First-principles data

r2SCAN run on Pd5B2 in C2/c finished: bulk modulus = 198 GPa
r2SCAN run on Al2Fe8Ge(10-1) in C2/m finished: WF = 4.18 eV
r2SCAN+rVV10 run on KInTe2 in I4/mcm, (211) surface finished: γ_surf = 0.37 J/m^2
r2SCAN+D4 run on PbFCl-type NdSeF finished: formation energy from the elements = -3.26 eV atom⁻¹
r2SCAN's bands fitted to HSE06's (with spin-orbit coupling) run on PbLu2Te4 in P2/m finished: electronic band gap used (HSE06 hybrid functional, spin-orbit effects included) = 1.17 eV
r2SCAN run on Mo2Si in I4/mcm finished: formation energy from the elements = -0.32 eV atom⁻¹
HSE06 with spin-orbit coupling run on Al2Ru in I4/mmm finished: calculated band-gap energy = 0.46 eV [observed: Al2Ru (Fddd): band gap = 0.3 eV (polycrystal, 95% dense, Arrhenius fit of resistivity above 500 K)]
r2SCAN, with independent particles run on In2SbTe in P4/mmm finished: Im(ñ) of the film at 193 nm = 1.98, refractive index n of the film at 193 nm = 1.14
r2SCAN run on Li3PdH2 in P-3m1 finished: r2SCAN plasma frequency = 4.22 eV, 300 K resistivity of 8-nm-wide square nanowires calculated with the r²SCAN functional = 13.7 micro-ohm cm, electrical resistivity due to phonon scattering at 77 K, calculated with Ziman's formula and the r2SCAN functional = 0.94 micro-ohm cm, τ_Drude (300 K, r2SCAN) = 42.5 fs, relative temperature coefficient of the electron-phonon resistivity, d(ln ρ)/dT, at 300 K = 0.395 % per K, ρ_max/ρ_min over crystal directions in r2SCAN = 51.03
PBEsol run on Sm2SiO4Se in Pbcm, temperature: 300 finished: largest principal value of the PBEsol BTE lattice thermal conductivity tensor at 300 K = 3.28 W/(m·K), average lattice thermal conductivity of the isotopically pure crystal at 300 K (BTE, PBEsol) = 2.62 W/(m·K), τ_4ph⁻¹/τ_tot⁻¹ of heat-carrying modes (300 K, BTE, PBEsol) = 5.3 %, PBEsol BTE phonon MFP at 50% thermal conductivity accumulation at 300 K = 13.3 nm, phonon thermal conductivity in the a direction at 300 K from the BTE with PBEsol force constants = 2.30 W/(m·K), κph,b (300 K, PBEsol BTE) = 3.28 W/(m·K)
r2SCAN run on GaHfCu2(10-10) in P63/mmc finished: WF = 4.72 eV
r2SCAN+rVV10 run on CoTh5Sb3 in P63/mcm finished: mass per unit volume = 10.61 g/cm³, signed distance to the hull of all other phases (positive above) = -9 meV/atom, cohesion energy = 5.80 eV atom⁻¹, N(EF) = 0.75 per eV per atom